Crystal; Symmetry; System; Functional; Remark; Result; measured
Ba₂O₉PbZr₃; P4/mmm; -; SevenNet-0 (machine-learned potential); -; "elastic constant C44 67.27 GPa; Poisson's ratio from the Hill-averaged bulk and shear moduli 0.281; polycrystalline longitudinal elastic wave velocity v_l 6.298 km s⁻¹; isotropic aggregate V_S 3.476 km s⁻¹; Debye temperature derived from elastic moduli 465.2 K"; -
Li2ScTa; Pmm2; -; PBEsol; -; E_form 0.39 eV/atom; -
HfZrTi2O8; P2; +1.5% uniaxial strain along [010], other dimensions held; PBEsol; -; calculated energy gap 3.12 eV; -
4H-carborundum; -; +1% uniaxial strain along [0001], other dimensions held; GFN1-xTB (tight binding); -; calculated minimum vertical band gap 3.095 eV; unstrained SiC (3C, F-43m): smallest direct gap = 6.0 eV (298 K)
Cu₂GaO₄Sc; P-3m1; on the lattice of Cu2GaAlO4; MACE-MPA-0 (machine-learned potential); -; "arithmetic mean of the Voigt and Reuss shear moduli 44.49 GPa; E_VRH 125.1 GPa; elastic constant C11 286.1 GPa; elastic constant C12 142.2 GPa; elastic constant C13 174.3 GPa; elastic constant C33 552.7 GPa"; -
LaRuSi; P4/nmm; -4.5% biaxial strain in the (001) plane, other dimensions held; PBEsol; -; "density of electronic states g(E) within roughly 0.2 eV on either side of the Fermi level 0.836 states/eV per atom; E(ε) − E(0) 73.22 meV atom⁻¹; average in-plane stress (tensile positive) -12.46 GPa"; -
Mo5Ni; Cmmm; at 7.5 GPa; PBE; -; cell volume per atom 14.7 Å³/atom; -
Ag₂NbO₆Os; R-3; -; MACE-MPA-0 (machine-learned potential); -; "arithmetic mean of the Voigt and Reuss shear moduli 58.01 GPa; E_VRH 156.2 GPa; elastic constant C11 254.8 GPa; elastic constant C12 123.0 GPa; elastic constant C13 135.7 GPa; elastic constant C33 225.3 GPa"; -
silicon(IV) oxide (SiO₂); Fddd; +1% biaxial strain in the (001) plane; BKS (force field); -; cell volume per atom 13.8 Å³/atom; unstrained SiO2 (P3221): volume = 12.56 Å³/atom (diffraction)
Al₂BiLaO₆; I-42m; at 1.5 GPa; PBE; -; CBM effective mass 0.31 m0; -
AuInMnZr; P4mm; +2% biaxial strain in the (110) plane; PBE; -; net spin moment 0.74 Bohr magnetons per atom; -
Sn₂Sr₃Te₇; I4/mmm; at 2 GPa; PBEsol; -; calculated energy gap 0.00 eV; -
CsFeS2; Immm; +1.5% biaxial strain in the (001) plane; PBE; -; "longest center-to-vertex distance in the Fe coordination polyhedron 2.232 Å; strain perpendicular to the (001) plane -1.112 %"; -
FeHO₂; P-1; at 2 GPa; revTPSS; doubtful: the cell isn't fully relaxed; "directional harmonic mean hole mass ⟨1/m_h*⟩⁻¹ 2.218 m0; largest on-site spin moment 3.806 Bohr magnetons"; FeHO2 (α (goethite), Pnma) at ambient pressure: ordered moment = 4 μB (for Fe)
Ge₂InS₅Sb; -; sheet, +3.6% biaxial strain in its plane; LDA; -; CBM effective mass 0.26 m0; -
CrN₂W; P3m1; P3m1 order with 6% unlike pairs; WC; doubtful: it includes the strain energy of another functional's geometry; relative energy vs. P63/mmc ordering 48.80 meV atom⁻¹; -
ordered Ge₀.₇₅Si₀.₂₅; P-4m2; +2% uniaxial strain along [001]; PBEsol; -; lowest optical-branch frequency at the BZ center (negative for an imaginary mode) 83.07 cm⁻¹; -
GaIn₅N₆; P31m; +1% uniaxial strain along [1-100]; LDA; -; average transverse strain -0.314 %; -
chromic chloride (CrCl₃); -; sheet, +1% biaxial strain in its plane; LDA; -; VBM depth below vacuum 6.48 eV; -
AlB2-type YB2; P6/mmm; +2.4% biaxial strain in the (0001) plane, other dimensions held; PBEsol; -; lowest optical-branch frequency at the BZ center (negative for an imaginary mode) 339.2 cm⁻¹; -
Al₂O₆SrZr; P4/mmm; -; PW91; -; cell volume per atom 10.3 Å³/atom; -
AsNaZn; P4/nmm; +2.25% biaxial strain in the (001) plane, other dimensions held; PBEsol; -; lowest optical-branch frequency at the BZ center (negative for an imaginary mode) 47.61 cm⁻¹; -
As₂Ge₂O₅; P-3m1; -; LDA; -; cell volume per atom 12.6 Å³/atom; -
F₄KMnTl; I4mm; -; r2SCAN; doubtful: it includes the strain energy of another functional's geometry; E_form -2.68 eV/atom; -